hcp nickel by revPBE (remark: without LO-TO splitting) => top zone-centre optical mode 223 cm^-1
AlAsBiIn in P3m1 by MACE-MPA-0 (machine-learned potential) (remark: without LO-TO splitting) => top zone-centre optical mode 267 cm^-1
zincblende cadmium oxide by r2SCAN (remark: without LO-TO splitting) => top zone-centre optical mode 343 cm^-1 [experiment: CdO (rocksalt, Fm-3m): highest zone-centre phonon = 262 cm⁻¹ (infrared measurements)]
Si4TiWZr2 in Pm by SevenNet-l3i5 (machine-learned potential) (remark: without LO-TO splitting) => top zone-centre optical mode 430 cm^-1
CuGaSSe, nanosheet by PET-OMat-S (machine-learned potential) (remark: without LO-TO splitting) => top zone-centre optical mode 277 cm^-1
wurtzite zinc sulfide, under +3.6% shear between [11-20] and [1-100] by PBE (remark: without LO-TO splitting) => top zone-centre optical mode 322 cm^-1 [experiment: unstrained ZnS (F-43m): highest zone-centre phonon = 277 cm⁻¹ (Raman scattering at room temperature)]
2H-silicon carbide in P63mc, at 5 gigapascals by PBEsol (remark: without LO-TO splitting) => top zone-centre optical mode 849 cm^-1 [experiment: SiC (3-layer polytype, F-43m) at ambient pressure: highest zone-centre phonon = 795 cm⁻¹ (Raman)]
Cd3S2Se2Zn in Cmm2 by PBEsol (remark: without LO-TO splitting) => top zone-centre optical mode 279 cm^-1
CsCl-type nickel monoaluminide by EAM (force field) (remark: without LO-TO splitting) => top zone-centre optical mode 273 cm^-1
ordered HgS0.5Te0.5 in P-4m2 by LDA (remark: without LO-TO splitting) => top zone-centre optical mode 224 cm^-1
FeNi4Pd2Pt in P4mm by EAM (force field) (remark: without LO-TO splitting) => top zone-centre optical mode 283 cm^-1
InGaSb2 in P3m1, +1.5% shear strain between [11-20] and [1-100] by PBEsol (remark: without LO-TO splitting) => top zone-centre optical mode 203 cm^-1
As2GeS2Te2 in I-4m2 by PET-MAD-S 1.6 (machine-learned potential) (remark: without LO-TO splitting) => top zone-centre optical mode 222 cm^-1
NbSnSi4Ge6 in C222 by SevenNet-l3i5 (machine-learned potential) (remark: without LO-TO splitting) => top zone-centre optical mode 365 cm^-1
LaScO3 in R-3c, on the lattice of LaAlO3 by PBEsol (remark: without LO-TO splitting) => top zone-centre optical mode 921 cm^-1
platinum diselenide (PtSe2), nanosheet, at the lattice parameters of ZrSe2 by PBEsol (remark: without LO-TO splitting) => top zone-centre optical mode 230 cm^-1
AgI2In in I4/mcm, under biaxial strain of +2% in the (110) plane by PBEsol (remark: without LO-TO splitting) => top zone-centre optical mode 136 cm^-1
AlIn2N7Sc4 in R3m by PET-OMat-S (machine-learned potential) (remark: without LO-TO splitting) => top zone-centre optical mode 637 cm^-1
rocksalt rubidium chloride by LDA (remark: without LO-TO splitting) => top zone-centre optical mode 132 cm^-1 [experiment: RbCl (Fm-3m): highest zone-centre phonon = 118 cm⁻¹ (film, far-infrared transmission)]
LaCuOS in P4/nmm, -3% uniaxial strain along [110] by PBEsol (remark: without LO-TO splitting) => top zone-centre optical mode 499 cm^-1
Ge2Sc2Te5 in P-3m1, under biaxial strain of -2.4% in the (0001) plane by rVV10 (remark: without LO-TO splitting) => top zone-centre optical mode 241 cm^-1
Ge2Mo3SiTi3 in P-62m by PET-OMat-S (machine-learned potential) (remark: without LO-TO splitting) => top zone-centre optical mode 441 cm^-1
Fe3GaSc2 in P63/mmc by PET-OMat-S (machine-learned potential) (remark: without LO-TO splitting) => top zone-centre optical mode 288 cm^-1
ordered In0.5Ga0.5N in P3m1 by LDA (remark: without LO-TO splitting) => top zone-centre optical mode 663 cm^-1